compound & space group & system & functional & remark & V/N [Å³/atom] & expt. \\
\hline
silver lead bromide Ag2PbBr4 & C2/m, no. 12 & - & r2SCAN & doubtful: it relaxed to a cell whose proportions differ from the given one's by over 8% & 31.6 & - \\
CsK2InCl4 & P2/m & - & r²SCAN+rVV10 & - & 33.3 & - \\
InAl2GaP2Sb2 & Pm, no. 6 & - & PBEsol & - & 25.6 & - \\
beta-gallium oxide & - & +2% uniaxial strain parallel to [010] & GFN1-xTB (tight binding) & - & 11.3 & unstrained Ga2O3 (C2/m): volume 10.44 Å³/atom (273 K, diffraction) \\
Hf2Ge & I4/mcm & +4.5% uniaxial strain along [100] & PET-OMat-S (machine-learned potential) & - & 19.9 & - \\
Ru-Al compound RuAl5 & P-62m, no. 189 & - & optB88-vdW & - & 15.1 & - \\
MoS3 (molybdenum trisulfide) & Imma, no. 74 & - & PBEsol+U & - & 18.9 & - \\
Zr2P2O & C2/m & -1% biaxial strain in the (100) plane & HSE06 & - & 18.5 & - \\
silver magnesium copper selenide AgMgCuSe2 & P2/c, no. 13 & - & MACE-MPA-0 (machine-learned potential) & - & 23.2 & - \\
La2OSe2 & Ibam, no. 72 & - & r2SCAN & - & 24.5 & - \\
thallium lead chloride Tl2PbCl4 & C2/m, no. 12 & - & AM05 & - & 35.4 & - \\
Cd2Zn2SeTe3 & P-4m2 & - & MACE-MPA-0 (machine-learned potential) & - & 31.4 & - \\
AgC2N3 (silver dicyanamide) & Cmcm, no. 63 & - & rev-vdW-DF2 & - & 14.1 & AgC2N3 (Pnma): volume 14.53 Å³/atom (diffraction) \\
Pb2CrO4 & I4/mmm & - & r2SCAN & - & 13.3 & - \\
anti-CdI2-type dititanium oxide & - & -2% uniaxial strain parallel to [1-100] & r2SCAN & - & 12.0 & - \\
In2Al2As3P & Amm2, no. 38 & - & r2SCAN & - & 24.8 & - \\
In2Ga3SbAs4 & R3m, no. 160 & - & HSE06 & - & 26.4 & - \\
rutile vanadium dioxide & P4_2/mnm, no. 136 & +1% uniaxial strain parallel to [110] & r2SCAN & - & 9.8 & unstrained VO2 (P42/mnm): volume 9.77 Å³/atom (diffraction) \\
Nb2Ta2GeSi & P4mm, no. 99 & - & MACE-MPA-0 (machine-learned potential) & - & 17.0 & - \\
ordered ZnS0.75Se0.25 & R3m, no. 160 & - & PET-OMAD-S (machine-learned potential) & - & 20.0 & - \\
AgAlSnTe2S2 & C2, no. 5 & - & PBEsol & - & 27.6 & - \\
Nb4MoC2N3 & P-6m2 & - & HSE06 & - & 10.7 & - \\
YP5 (yttrium pentaphosphide) & P2_1/m, no. 11 & -1.6% uniaxial strain parallel to [010] & PBEsol & - & 19.4 & - \\
In3GaAsPSb2 & Cm, no. 8 & - & HISS & - & 28.7 & - \\
HfTi3Ge2C6 & P3m1, no. 156 & - & r2SCAN & - & 13.2 & - \\
lithium sodium molybdenum selenide LiNaMoSe4 & I-4, no. 82 & - & LDA & doubtful: it relaxed to a cell whose proportions differ from the given one's by over 8% & 27.7 & - \\
CGeSi6 & R3m & - & PBEsol & - & 17.5 & - \\
Au2HgSiS3Se & Cm, no. 8 & - & r2SCAN & - & 23.9 & - \\
NaTlSeTe & I212121 & - & SevenNet-0 (machine-learned potential) & doubtful: it relaxed to a cell whose proportions differ from the given one's by over 8% & 37.9 & - \\
Ca-Cu-Ga compound Ca2Cu3Ga & Cm, no. 8 & - & PBEsol & - & 18.4 & - \\
In3BP4 & R3m, no. 160 & - & GFN1-xTB (tight binding) & - & 23.1 & - \\
yttrium scandium indium nitride YScIn2N4 & C2/m, no. 12 & -2.4% biaxial strain parallel to (001) & r²SCAN+rVV10 & - & 12.3 & - \\